r²SCAN gives Tb₃Au₃GeSb₃ (space group R3c) a volume of 23.9 Å³ per atom.
r²SCAN predicts that W₂ReSi₆ (space group C2/m) has a volume of 13.3 Å³ per atom.
r2SCAN+rVV10 gives cubic Mg₃P₂ a volume of 21.5 Å³ per atom. As measured, it has a volume of 21.65 Å³/atom (diffraction).
r²SCAN predicts that Hf₃AuGa (space group Pmn2₁) has a volume of 19.6 Å³ per atom.